Computed values

Crystal  Space group  Case  experiment  Theory  Remark  Calculated energy gap [eV]
Ga7AsSb6  I-4m2, No. 119  with the lattice vectors of In7AsSb6  -  DFT (r2SCAN)  -  0.0
WO3  P4/nmm  +1.5% shear strain between [001] and [100]  WO3 (P21/c): band gap 2.8 eV (n-type)  optB86b-vdW  -  0.6
rock-salt cadmium(II) oxide  -  [001] axis strained uniaxially by +0.75%  unstrained CdO (Fm-3m): optical gap 2.3 eV (direct)  HSE03  -  0.6
GaNF  C2/m, No. 12  -  -  optB86b-vdW  -  2.7
La3FeGaS7  P63, No. 173  FM state  -  hybrid DFT (HSE06)  doubtful: the run may have ended in a false, metastable or unconverged electronic or spin state  2.9
Li3Dy  Fm-3m  -  -  DFT-LDA  -  0.0
SnSi3C2Ge2  P-4m2  -  -  DFT-LDA  -  0.0
Co2NiPd  P21/m, No. 11  -  -  BEEF-vdW  -  0.0
In3AlSbP2As  Ima2  -2% biaxial strain in the (001) plane  -  DFT (r2SCAN)  -  0.4
Ca3Y  P4/nmm  -  -  DFT (PBEsol)  -  0.0
C6H3I2NSe3  P-1  -1.5% uniaxial strain along [010]  -  optPBE-vdW  -  0.4
Zr3PtNiCuAl3  P-6  -  -  hybrid DFT (HSE06)  -  0.0
Pt2Cu2Mn  R-3m, No. 166  with the lattice vectors of Pt2Cu2Al  -  HISS  -  0.0
ScSiGeTaO8  I-4m2, No. 119  (001) in-plane biaxial strain of +0.8%  -  DFT (r2SCAN)  -  4.2
Ta4VPd  Amm2, No. 38  -  -  DFT-LDA  -  0.0
Y4HfRh5  P4/mmm, No. 123  [001] axis strained uniaxially by +1%  -  DFT (r2SCAN)  -  0.0
Sr2SbI  R-3m, No. 166  -  -  hybrid DFT (HSE06)  -  1.8
BaSrAl4S8  C222, No. 21  (100) in-plane biaxial strain of +1%  -  TPSSh  -  4.8
Ti3Rh6SnPb2  Immm, No. 71  with the lattice vectors of Ti3Rh6SnGe2  -  hybrid DFT (HSE06)  -  0.0
TiPt2Al5  I4/mmm  -  -  MN12-L  -  0.0
scheelite-type calcium molybdenum oxide  I41/a, No. 88  -  band gap 4.5 eV (tetragonal scheelite, single crystal, optical absorption)  hybrid DFT (HSE06)  -  4.9
Sr2HfNbS6  P4/mmm, No. 123  -  -  MN15-L  -  0.0
V3Mo5  Im-3m, No. 229  -  -  DFT-LDA  -  0.0
Sr3MgFe2O9  P-3m1, No. 164  (0001) in-plane biaxial strain of -4.5%  -  DFT (PBEsol)  -  0.5
La3Pd2Ge2  Immm, No. 71  -  -  DFT (r2SCAN)  -  0.0
Nb2W3  R-3m, No. 166  -  -  hybrid DFT (HSE06)  -  0.0
rock-salt potassium bromide  -  -  band gap 7.5 eV (rock-salt, approximate)  PBEsol+D3(BJ)  -  4.3
WFeRu6  P4/mmm, No. 123  +2.25% shear deformation between [001] and [110]  -  hybrid DFT (HSE06)  not the ground state  0.0
HfNi2Al5  I4/mmm  -4.5% biaxial strain in the (001) plane  -  HSE12s  -  0.0
carbon oxysulfide  R3m, No. 160  at 2 GPa  -  DD-r²SCANH  -  7.6
CsRb2CdF5  Immm, No. 71  (100) in-plane biaxial strain of -2.25%  -  r²SCAN0  -  7.6
MnP-type iridium monosilicide  Pnma, No. 62  -  -  N12-SX  -  0.0